- bismuth oxide in Pbcn: r²SCAN+rVV10 average volume per atom 17.0 Å^3/atom; vs measured: Bi2O3 (P-421c): volume 16.88 Å³/atom (diffraction)
- Mg2ZrCu9 in R-3m: DFT-r2SCAN average volume per atom 13.8 Å^3/atom
- Sr3Ag3Sn8 in C2/m: DFT-r2SCAN electronic density of states N(EF) with SO coupling 0.32 per eV per atom
- NaPuF4 in P4/mmm: DFT-HSE06 theoretical electronic band gap 3.51 eV
- Mg7Sb in Fm-3m: DFT-r2SCAN Fermi-level density of states 0.37 per eV per atom
- Rb2BaCdF6 in P21/c: DFT-r2SCAN F 2p electron count per atom (filled states) 5.8, centre of gravity of the occupied F 2p states with respect to the top of the valence band -1.27 eV
- Zr2Co in Pnma: DFT-r2SCAN CIE L* 78, a* (CIELAB colour) 0.00, color parameter b* -4, CIELAB chroma 4
- MgMnAlS4 in Imma: DFT-HSE06 theoretical band gap in one spin channel 2.96 eV